DFT results

| Crystal | Space group | Functional | Bulk modulus [GPa] | experimental value |
|---|---|---|---|---|
| YBiO4 | C2/c | r2SCAN+rVV10 | 156 | - |
| WTe | P6_3/m | r2SCAN+rVV10 | 32 | - |
| Li3Se4 | P-1 | r2SCAN+rVV10 | 26 | - |
| NbRhGe | Pnma | r2SCAN+rVV10 | 227 | - |
| La3BiS6 | Pmn21 | DFT-r2SCAN | 70 | - |
| CuPdO3 | P-1 | r2SCAN+U | 173 | - |
| Li2VO3 | C2/c | r2SCAN+U | 93 | - |
| MgNb4O10 | P1 | DFT-r2SCAN | 162 | - |
| In2Se3 | C2 | r2SCAN+rVV10 | 33 | In2Se3 (beta' (monoclinic, layered), C2/m): bulk modulus 41.7 GPa (powder, synchrotron XRD in diamond anvil cell) |
| ScIn2S4 | Imma | r2SCAN+rVV10 | 66 | - |
| ZrGe | Cmcm | DFT-r2SCAN | 131 | - |
| TiB4 | Immm | DFT-PBEsol | 233 | - |
| Li2SiS3 | Cmc2_1 | r2SCAN+rVV10 | 41 | - |
| KNaHF | R3m | DFT-r2SCAN | 28 | - |
| ordered Hg0.5Zn0.5S | I-42d | DFT-r2SCAN | 68 | - |
| WOs3 | P6_3/mmc | DFT-r2SCAN | 399 | - |
| Sm3Ni2B2N3 | I4/mmm | DFT-r2SCAN | 178 | - |
| Sn5Te6 | R-3m | DFT-r2SCAN | 29 | - |
| MoCoGa | F-43m | r2SCAN+rVV10 | 207 | - |
| Hf4TiSn3O16 | Immm | DFT-r2SCAN | 220 | - |
| ScV2MoC3H | R3m | DFT-r2SCAN | 250 | - |
| AcP | P6_3/mmc | DFT-r2SCAN | 68 | - |
| ordered LiIn0.5Al0.5 | R-3m | DFT-r2SCAN | 45 | - |
| KSrP | P4/nmm | r2SCAN+rVV10 | 21 | - |